DFT results

Crystal  Space group  Case  Functional  Remark  Result  measured
GeSi$_{13}$  R3m  +1% (0001) biaxial strain  DFT-PBE  -  hole mass (harmonic mean over directions) 0.215 m_e; energy relative to the unstrained cell 2.688 meV/atom; mean in-plane stress, positive in tension 2.047 GPa  -
SnGe$_{3}$  P6$_{3}$mc  +0.5% (0001) biaxial strain  MACE-MPA-0 (machine-learned potential)  without LO-TO splitting  highest zone-center phonon frequency 237 cm⁻¹  -
MgY$_{2}$NiAg  Cmmm  +4.5% (100) biaxial strain, out-of-plane dimension fixed  DFT-PBEsol  doubtful  density of states within about 0.2 eV of the Fermi level 0.806 states/eV per atom  -
Tl$_{2}$PdCl$_{4}$  P4/mmm  -  DFT-PBEsol  -  theoretical smallest direct gap 1.437 eV  -
NaYBiI  P4/mmm  -  MACE-MPA-0 (machine-learned potential)  -  formation energy -0.96 eV per atom  -
TiMoRu$_{3}$Ni$_{3}$  P4mm  -  rSCAN  -  density of states within about 0.2 eV of the Fermi level 0.725 states/eV per atom  -
AgSn$_{2}$As$_{2}$  R$\bar{3}$m  -  PET-MAD-S 1.6 (machine-learned potential)  -  elastic constant C44 4.00 GPa; Poisson's ratio (Hill average) 0.400  -
TiW2CN2  P-6m2  -  PET-OMat-S (machine-learned potential)  without LO-TO splitting  highest zone-center phonon frequency 683 cm⁻¹  -
GaN  -  constrained to the AlN lattice  hybrid DFT (HSE06)  -  theoretical band gap 3.88 eV  unstrained GaN (wurtzite, P63mc): band gap = 3.5 eV
TaNbCN  P4/mmm  uniaxial strain ε = +4.5% along [001]  PET-OMAD-S (machine-learned potential)  -  energy relative to the unstrained cell 31.68 meV/atom; uniaxial stress, positive in tension 19.18 GPa  -
GeSi5N8  Pm  +2% uniaxial strain along [010], other dimensions held  DFT (r2SCAN)  -  mean electron effective mass 0.45 electron masses  -
WMoSe$_{4}$  -  2D form  DFT (r2SCAN)  -  mean distance to the nearest neighbour 2.543 Å; height between the outermost atoms 3.732 Å; lattice constant a 3.302 Å; lattice constant b 5.938 Å; mean distance from the Se site to its 3 nearest neighbours 2.571 Å  -
Mn$_{2}$HgSi  P4/mmm  -  DFT-PBE  -  net magnetic moment 1.19 μB per atom  -
Re2AgZn  P4/mmm  -  DFT (r2SCAN)  -  formation energy 0.57 eV per atom  -
HfWO$_{5}$  Pmc2$_{1}$  -  SevenNet-0 (machine-learned potential)  -  bulk modulus 24 GPa  -
Al$_{3}$P$_{2}$As  P3m1  -  DFT-PBEsol  -  elastic constant C13 43.67 GPa; elastic constant C33 157.6 GPa; elastic constant C44 38.37 GPa  -
PtCuAl$_{2}$  P4mm  -  DFT (LDA)  doubtful: it includes the strain energy of another functional's geometry  formation energy -0.35 eV per atom  -
ScAl$_{2}$B$_{5}$P$_{8}$  Cm  -  DFT-PBEsol  -  formation energy -0.20 eV per atom  -
half-Heusler TiCoSb  -  -  LDA+U+SOC  -  lowest optical phonon at the zone centre (negative if imaginary) 245.6 cm⁻¹  -
PdRuSi2  P21/m  +2% biaxial strain in the (001) plane  DFT-PBE  -  volume 14.6 Å³ per atom  -
CdTe  -  +3% (111) biaxial strain  PET-MAD-S 1.6+D3(BJ) (machine-learned potential)  -  lowest optical phonon at the zone centre (negative if imaginary) 129.5 cm⁻¹  -
Ag9InSnBi  Amm2  -  MACE-MPA-0 (machine-learned potential)  -  formation energy 0.00 eV per atom  -
Ta2Nb4AsP5  Cm  -  DFT-PBEsol  -  formation energy -1.02 eV per atom  -
HfZrS$_{2}$Se$_{2}$  -  2D form, -1% equibiaxial in-plane strain  DFT-PBE  -  lowest optical phonon at the zone centre (negative if imaginary) 46.12 cm⁻¹  -
Hg$_{3}$Zn  Pm$\bar{3}$m  -  PBE+D4  -  volume 22.0 Å³ per atom  -
wurtzite InAs  P63mc  -  DFT (LDA)  -  density 5.772 g/cm³; mean distance to the nearest neighbour 2.606 Å; lattice constant a 4.248 Å; lattice constant c 6.986 Å; mean distance from the As site to its 4 nearest neighbours 2.608 Å  a = 4.274 Å (wurtzite); InAs (F-43m): density = 5.66 g/cm³ (300 K)
WMoSSe$_{3}$  P3m1  +3% (0001) biaxial strain  PBE+D3(BJ)  -  theoretical band gap 0.25 eV  -
InBSb$_{2}$  Cm  -  DFT-PBE  doubtful  mean Fermi velocity 6.515 10⁵ m/s  -
ScAlN$_{2}$  P4/mmm  +0.8% (110) biaxial strain  HSE03  -  theoretical band gap 1.61 eV  -
TiMoN  I$\bar{4}$m2  uniaxial strain ε = +1% along [001]  DFT (LDA)  -  theoretical band gap 0.00 eV  -
HfZrO$_{4}$  Cmmm  -1.5% (001) biaxial strain  DFT-PBEsol  -  volume 12.3 Å³ per atom  -
NiFe  P4/mmm  -  DFT-PBEsol  -  volume 10.7 Å³ per atom  -